Calculated properties

Bi$_2$SeTe$_2$ (space group Cm); PET-OMat-S (machine-learned potential) (remark: doubtful: it includes the strain energy of another functional's geometry); formation energy -0.18 eV/atom; vs experimental value: Bi2SeTe2 (R-3m): formation enthalpy -112 kJ/mol
beta-Si3N4 (space group P63/m), started as P63/m; SCAN (remark: doubtful: it includes the strain energy of another functional's geometry); formation energy -1.34 eV/atom; vs experimental value: formation enthalpy -828 kJ/mol (powder, 298.15 K, fluorine combustion calorimetry)